orthorhombic Sc3Bi2Se in Immm | HSEsol | volume: 24 Å3/atom
delafossite CuGaO2 in R-3m | HSE06 | volume: 11 Å3/atom [lab value: volume = 11.32 Å³/atom (diffraction)]
hexagonal ZnTe in P6422, [0001] axis strained uniaxially by +2.25% | HSE06 | volume: 26 Å3/atom [lab value: unstrained ZnTe (F-43m): volume = 28.22 Å³/atom (diffraction)]
monoclinic HgMn3S2Te2 in Cm | HISS | volume: 28 Å3/atom
monoclinic AgNCS in P21/m | rVV10 | volume: 19 Å3/atom [lab value: AgNCS (C2/c): volume = 18.00 Å³/atom (293 K, diffraction)]
trigonal HfZr4MoN6 in P3m1 | LDA | volume: 11 Å3/atom
orthorhombic ScGe2TaO6 in Amm2 | LDA | volume: 13 Å3/atom
cubic ScTiMn4 in F-43m | r2SCAN (remark: doubtful) | volume: 14 Å3/atom
V3Mo3Ge2Si in P-62m | HSE06 | volume: 14 Å3/atom
monoclinic Sb2STeSe in P2/m | r2SCAN+D3(BJ) | volume: 28 Å3/atom
orthorhombic SrCaTi2O6 in Imm2 | rigid-ion Morse (force field) | volume: 12 Å3/atom
monoclinic KBiO2 in C2/c, (010)-plane biaxial strain: +3% | r2SCAN | volume: 20 Å3/atom [lab value: unstrained KBiO2 (C2/c): volume = 18.92 Å³/atom (diffraction)]
hexagonal Hf4ZnAlC2 in P-6m2 | PBEsol | volume: 16 Å3/atom
rhombohedral MgCdC2N4 in R-3m, 1/1 SL | LDA | volume: 12 Å3/atom
orthorhombic BaLaCuSe3 in Cmcm | PBEsol0 | volume: 27 Å3/atom
rhombohedral Ca2ZnAl3 in R-3m | r2SCAN | volume: 21 Å3/atom